First-principles data

[vdW-DF3-opt2] antifluorite Mg₂Sn (Fm3̄m): isotropic shear modulus = 29.0 GPa, isotropic Young's modulus = 70.6 GPa, isotropic Poisson's ratio = 0.220, elastic constant C11 = 74.3 GPa, elastic constant C12 = 25.8 GPa, elastic constant C13 = 25.8 GPa; vs expt.: shear modulus 34.2 GPa (Voigt average from measured stiffnesses), C11 82.4 GPa (sound velocities), C12 20.8 GPa
[rev-vdW-DF2] B₂₁W₅ (P6₃/m): isotropic shear modulus = 241 GPa, isotropic Young's modulus = 565 GPa, isotropic Poisson's ratio = 0.170